formula & space group & case & functional & remark & result & expt. \\
\hline
C2H5N11O2 & P-1 & pressurized to 4.5 GPa & PET-OMat-S+D3(BJ) (machine-learned potential) & - & volume 8.8 A^3/atom & C2H5N11O2 (P-1) at ambient pressure: volume = 10.44 Å³/atom (153 K, diffraction) \\
Ga4Al3P6As & R3m & +1% biaxial strain in the (10-10) plane, other dimensions held & PET-OMAD-S (machine-learned potential) & - & strain energy 2.356 meV/atom; avg. in-plane stress (+ = tension) 1.800 GPa & - \\
K4ThS4 & C2/m & - & hybrid DFT (HSE06) & - & theoretical E_g^dir 3.024 eV; VRH shear modulus G 11.40 GPa; VRH Young's modulus 29.10 GPa; Poisson's ratio (Voigt–Reuss–Hill average) 0.276; longitudinal sound velocity v_l (polycrystalline) 3.594 km s⁻¹; shear sound speed (polycrystalline) 1.999 km s⁻¹ & - \\
stannic oxide (SnO2) & I-42d & - & GAM & - & c33 21.22 GPa; c44 8.33 GPa; Poisson's ratio (Voigt–Reuss–Hill average) 0.310; longitudinal sound velocity v_l (polycrystalline) 2.777 km s⁻¹; shear sound speed (polycrystalline) 1.457 km s⁻¹; Debye temperature (elastic) 169.7 K & SnO2 (P42/mnm): Poisson's ratio = 0.29 (single crystal, Voigt-Reuss-Hill average of ultrasonic elastic constants), longitudinal speed of sound = 7.05 km/s; SnO2 (rutile, P42/mnm): transverse speed of sound = 3.75 km/s (polycrystal), Debye temperature = 554.8 K (298 K, from elastic constants, Hill average of measured single-crystal constants) \\
Sn5SSe4 & I4/m & in the unit cell of Pb5SSe4 & DFT-PBEsol & - & average nearest-neighbour interatomic distance 2.991 Å; mean bond length between the Sn site and its 6 nearest neighbours 3.028 Å & - \\
Ti3Fe2Ag & P4/mmm & - & DFT-PBEsol & - & c33 213.7 GPa; c44 68.56 GPa; Poisson's ratio (Voigt–Reuss–Hill average) 0.319; longitudinal sound velocity v_l (polycrystalline) 5.887 km s⁻¹; shear sound speed (polycrystalline) 3.038 km s⁻¹; Debye temperature (elastic) 422.0 K & - \\
Na2HgSnSSe3 & Cm & - & DFT (r2SCAN) & - & VRH shear modulus G 6.48 GPa; VRH Young's modulus 17.89 GPa; Poisson's ratio (Voigt–Reuss–Hill average) 0.381; longitudinal sound velocity v_l (polycrystalline) 2.644 km s⁻¹; shear sound speed (polycrystalline) 1.161 km s⁻¹ & - \\
Li2HPS4 & P1 & - & DFT-PBEsol & - & theoretical E_g^dir 2.662 eV & - \\
carbon dioxide (CO2) & P4_2/mnm & pressurized to 2 GPa & DFT (r2SCAN) & - & theoretical VBM–CBM gap 7.23 eV & - \\
FePdSb & P4/nmm & spins parallel & DFT-PBEsol & - & density of states within about 0.4 eV of the Fermi energy 0.794 states/eV per atom; spin polarization near the Fermi level -35.23 %; largest local magnetic moment (spin contribution) 2.434 Bohr magnetons & - \\
RuNiAl2 & P4/mmm & +3% biaxial strain in the (100) plane, other dimensions held & DFT (r2SCAN) & - & average nearest-neighbour interatomic distance 2.560 Å; shortest center-to-vertex distance in the Ni coordination polyhedron 2.560 Å; longest Ni–X distance (X = first-shell neighbor) 2.609 Å & - \\
Sr2AuO2I & R-3m & - & DFT-PBEsol & - & VRH shear modulus G 17.72 GPa; VRH Young's modulus 47.46 GPa; c11 80.32 GPa; c12 41.63 GPa; c13 29.63 GPa & - \\
AgCdSbSe2 & P21/m & - & MS-PBEl & - & volume 26.1 A^3/atom & - \\
Ni3Fe & I4/mmm & - & DFT-PBEsol & - & net magnetic moment μ 1.13 Bohr magnetons per atom & Fe0.25Ni0.75 (Pm-3m): saturation moment per atom = 1.22 μB (single crystal, 300 K, atomically ordered, volume magnetization) \\
TiHf2VO8 & C222 & - & DFT-PBEsol & - & net magnetic moment μ 0.08 Bohr magnetons per atom & - \\
Ge2S3H2 & R-3 & under biaxial strain of -1.5% in the (0001) plane & DFT (LDA) & - & theoretical E_g^dir 2.434 eV & - \\
C24H10F24N10Rh2 & P-1 & - & rVV10 & - & theoretical E_g^dir 2.409 eV & - \\
C6H4FN3 & Fdd2 & - & rVV10 & - & volume 10.4 A^3/atom & - \\
MoSbF6 & P-3 & - & hybrid DFT (HSE06) & not the ground state & largest local magnetic moment (spin contribution) 2.618 Bohr magnetons & - \\
Sn2Mo2Se3Te5 & Cm & pressurized to 8 GPa & r²SCAN+rVV10 & - & volume 23.5 A^3/atom & - \\
W2MnPtNi2 & P4mm & ε_biax = +1.6% in the (100) plane, all other strains zero & PET-OMat-S (machine-learned potential) & - & strain energy 4.128 meV/atom; avg. in-plane stress (+ = tension) 3.589 GPa & - \\
Nb4InSnC2 & P-6m2 & - & hybrid DFT (HSE06) & - & density of states within about 0.2 eV of the Fermi energy 0.375 states/eV per atom; VRH shear modulus G 101.6 GPa; VRH Young's modulus 255.4 GPa; c11 302.7 GPa; c12 86.80 GPa; c13 128.0 GPa & - \\
Zn4Ag4Bi3Sb & I4mm & - & PET-OMAD-S (machine-learned potential) & - & volume 20.5 A^3/atom & - \\
NbW7 & P4/mmm & pressurized to 4 GPa & DFT (r2SCAN) & - & density of states within about 0.2 eV of the Fermi energy 0.340 states/eV per atom & - \\
Hf6Al2PN & C2/m & in the unit cell of Ti6Al2PN & DFT (r2SCAN) & - & average nearest-neighbour interatomic distance 2.309 Å; mean distance between the Hf site and its first-shell neighbors 2.236 Å & - \\
cadmium(II) sulfide (CdS) & P6_3mc & - & HSE06@PBE & - & theoretical VBM–CBM gap 2.06 eV & CdS (sphalerite, F-43m): band gap = 2.42 eV (298 K) \\
FeIr3 & Pm-3m & - & PBEsol+DMFT & - & largest local d moment surviving at long times in the paramagnet 0.795 Bohr magnetons; largest instantaneous d-shell moment m_inst 2.043 Bohr magnetons; effective mass enhancement 1.400 & - \\
MgCd3SeSTe2 & Cm & - & evGW@r²SCAN & - & theoretical E_g^dir 2.107 eV & - \\
U2RhIn8 & P4/mmm & - & DFT-PBEsol & not the ground state & lattice parameter a 4.587 Å; lattice parameter c 11.91 Å; calculated density 9.926 g/cm3; average nearest-neighbour interatomic distance 2.984 Å & a = 4.606, c = 11.991 Å (tetragonal Ho2CoGa8-type, single crystal X-ray diffraction) \\
Hf2MnFe3 & R-3m & - & PBEsol+DMFT & - & largest local d moment surviving at long times in the paramagnet 1.569 Bohr magnetons; largest instantaneous d-shell moment m_inst 2.527 Bohr magnetons; effective mass enhancement 2.375 & - \\
Cs3K2AuBi2 & R-3m & shear strain of +3.6% between the [0001] and [11-20] directions & DFT-PBEsol & - & direction-averaged hole mass m_h (harmonic mean) 0.843 m_0; strain energy 0.778 meV/atom; τ_shear 0.173 GPa & - \\
MnRu2PtNi4 & P4/mmm & - & PBEsol+DMFT & - & largest local d moment surviving at long times in the paramagnet 2.595 Bohr magnetons; largest instantaneous d-shell moment m_inst 3.100 Bohr magnetons & - \\